DFT results

formula, space group, case, measured, functional, remark, result
TaNbV₂C₂, P3m1, -, -, r2SCAN-L, -, density of states within about 0.2 eV of the Fermi energy 0.402 states/eV per atom
β-ZrSi, Cmcm, -, -, DFT-r2SCAN, -, density of states within about 0.2 eV of the Fermi energy 0.266 states/eV per atom; mean Fermi velocity ⟨vF⟩ 5.119 10⁵ m/s; shear modulus (VRH average) 96.55 GPa; Hill Young's modulus EH 238.2 GPa; νH 0.234; polycrystalline longitudinal elastic wave velocity vl 7.029 km s⁻¹
InAl3N3As, Pm, at 16 GPa, -, DFT-PBEsol, -, density of states within about 0.2 eV of the Fermi energy 0.068 states/eV per atom
NiAlSb, F4̄3m, -, -, DFT-PBEsol, -, density of states within about 0.2 eV of the Fermi energy 0.286 states/eV per atom; mean Fermi velocity ⟨vF⟩ 6.929 10⁵ m/s; shear modulus (VRH average) 48.06 GPa; Hill Young's modulus EH 126.4 GPa; second-order elastic constant C11 174.8 GPa; second-order elastic constant C12 83.21 GPa
Cd₄Co, I4/m, -, -, DFT-PBEsol, -, density of states within about 0.2 eV of the Fermi energy 0.484 states/eV per atom; shear modulus (VRH average) 20.99 GPa; Hill Young's modulus EH 57.25 GPa; second-order elastic constant C11 76.15 GPa; second-order elastic constant C12 56.16 GPa; second-order elastic constant C13 66.14 GPa
HfTiGe₂, P2/m, -, -, DFT-r2SCAN, -, density of states within about 0.2 eV of the Fermi energy 0.395 states/eV per atom; mean Fermi velocity ⟨vF⟩ 4.070 10⁵ m/s; isotropically averaged Drude plasma energy 4.115 eV; mean ρ0 × λ over crystal directions 17.48 10⁻¹⁶ Ω m²
HfTi₂Hg₃, P4/mmm, -, -, DFT-PBEsol, -, density of states within about 0.2 eV of the Fermi energy 0.796 states/eV per atom; shear modulus (VRH average) 38.22 GPa; Hill Young's modulus EH 104.2 GPa; second-order elastic constant C11 145.1 GPa; second-order elastic constant C12 111.7 GPa; second-order elastic constant C13 122.0 GPa
MgNiAgIn, F4̄3m, -, -, AM05, -, density of states within about 0.2 eV of the Fermi energy 0.384 states/eV per atom; mean Fermi velocity ⟨vF⟩ 8.835 10⁵ m/s
MgSi₂, R3̄m, -, -, DFT-PBEsol, -, density of states within about 0.2 eV of the Fermi energy 0.273 states/eV per atom; mean Fermi velocity ⟨vF⟩ 7.887 10⁵ m/s; shear modulus (VRH average) 38.17 GPa; Hill Young's modulus EH 96.32 GPa; second-order elastic constant C11 143.1 GPa; second-order elastic constant C12 45.94 GPa
LaZn₃Ge, I4mm, -, -, DFT-PBEsol, -, density of states within about 0.2 eV of the Fermi energy 0.264 states/eV per atom; shear modulus (VRH average) 53.25 GPa; Hill Young's modulus EH 132.0 GPa; isotropically averaged Drude plasma energy 3.718 eV; Drude ħω_p (ab-plane component) 4.170 eV; c-axis Drude plasma frequency 2.588 eV
WCu₄Al₃, I4/mmm, -, -, DFT-r2SCAN, -, density of states within about 0.2 eV of the Fermi energy 0.309 states/eV per atom
PdAuIn₂, P3̄m1, -, -, rSCAN, -, density of states within about 0.2 eV of the Fermi energy 0.412 states/eV per atom; mean Fermi velocity ⟨vF⟩ 9.463 10⁵ m/s
Sc4PdNi2Cu, R-3m, +4.5% shear strain between [0001] and [1-100], -, DFT-r2SCAN, -, density of states within about 0.2 eV of the Fermi energy 0.636 states/eV per atom; total energy per atom referenced to zero strain 5.092 meV/atom; shear stress σs 2.149 GPa
IrAgCu3, Cm, +3.6% biaxial strain in the (001) plane, -, SOGGA11, -, density of states within about 0.2 eV of the Fermi energy 0.639 states/eV per atom; total energy per atom referenced to zero strain 30.05 meV/atom; mean in-plane stress (negative in compression) 9.298 GPa
Ca2Pd3Si, R-3m, -, -, DFT-HSE06, -, density of states within about 0.2 eV of the Fermi energy 0.187 states/eV per atom; shear modulus (VRH average) 38.05 GPa; Hill Young's modulus EH 101.0 GPa; second-order elastic constant C11 162.4 GPa; second-order elastic constant C12 61.33 GPa; second-order elastic constant C13 60.42 GPa
Sc₂NiAs, Amm2, (001) plane strained biaxially by -3%, -, DFT-HSE06, -, density of states within about 0.2 eV of the Fermi energy 0.367 states/eV per atom; mean Fermi velocity ⟨vF⟩ 4.235 10⁵ m/s; total energy per atom referenced to zero strain 22.74 meV/atom; mean in-plane stress (negative in compression) -7.272 GPa
Nb₃B₄, Immm, shear strain of +4.5% between the [010] and [001] directions, -, r2SCAN+SOC, -, density of states within about 0.2 eV of the Fermi energy 0.287 states/eV per atom; total energy per atom referenced to zero strain 15.85 meV/atom; shear stress σs 10.77 GPa
SnSi₃, Pmma, uniaxially strained by -2% along [001], -, DFT-HSE06, -, density of states within about 0.2 eV of the Fermi energy 0.056 states/eV per atom
BaGa4Al3, P4/mmm, -, -, DFT-r2SCAN, -, density of states within about 0.2 eV of the Fermi energy 0.260 states/eV per atom
MgCeSn, I4/mmm, (100) plane strained biaxially by +3%, "unstrained MgCeSn (Pnma): ordered moment 1.45 μB (for Ce, 2 K, neutron powder diffraction)", DFT (LDA), -, density of states within about 0.2 eV of the Fermi energy 3.508 states/eV per atom; spin polarization near EF 78.03 %; maximum local spin moment 0.758 Bohr magnetons
Nb₂TiMo, F4̄3m, at the lattice parameters of Nb₂WMo, -, SCAN, -, density of states within about 0.2 eV of the Fermi energy 1.443 states/eV per atom; mean Fermi velocity ⟨vF⟩ 4.569 10⁵ m/s
VWSe₂Te₂, P3m1, -, -, rVV10, -, density of states within about 0.2 eV of the Fermi energy 0.245 states/eV per atom; spin polarization near EF -45.37 %; shear modulus (VRH average) 25.76 GPa; Hill Young's modulus EH 64.30 GPa; second-order elastic constant C11 126.4 GPa; second-order elastic constant C12 33.92 GPa
TiMo₃B₄, Pmm2, at the lattice parameters of TiNb₃B₄, -, DFT-HSE06, -, density of states within about 0.2 eV of the Fermi energy 0.310 states/eV per atom
SrMg₄Sc, F4̄3m, uniaxially strained by +0.8% along [110], -, DFT-PBEsol, -, density of states within about 0.2 eV of the Fermi energy 0.879 states/eV per atom; total energy per atom referenced to zero strain 0.317 meV/atom; uniaxial stress (tension positive) 0.441 GPa
CuHgAs, P6₃mc, -, -, DFT (LDA), -, density of states within about 0.2 eV of the Fermi energy 0.310 states/eV per atom
WP2, C2/m, -, -, HSEsol, -, density of states within about 0.2 eV of the Fermi energy 0.159 states/eV per atom
InGa₄P₂Bi₃, R3m, -, -, rev-vdW-DF2, -, density of states within about 0.2 eV of the Fermi energy 0.108 states/eV per atom
W₂CoIr₃, R3̄m, at the lattice parameters of Nb₂CoIr₃, -, DFT (LDA), -, density of states within about 0.2 eV of the Fermi energy 1.369 states/eV per atom; spin polarization near EF -13.38 %; maximum local spin moment 0.832 Bohr magnetons
CsNaIn₂Si₂, P4mm, -, -, r2SCAN+SOC, -, density of states within about 0.2 eV of the Fermi energy 0.157 states/eV per atom
WNbMo₄, P3̄m1, -, -, r2SCAN+SOC, doubtful, density of states within about 0.2 eV of the Fermi energy 0.489 states/eV per atom
Mg₂ScPd₃, P4/mmm, "under uniaxial strain of +3% in the [110] direction, other dimensions fixed", -, AM05, -, density of states within about 0.2 eV of the Fermi energy 0.475 states/eV per atom; total energy per atom referenced to zero strain 7.844 meV/atom; uniaxial stress (tension positive) 4.966 GPa
BaPtIrGe₂, I4̄m2, -, -, HSE03+SOC, -, density of states within about 0.2 eV of the Fermi energy 0.346 states/eV per atom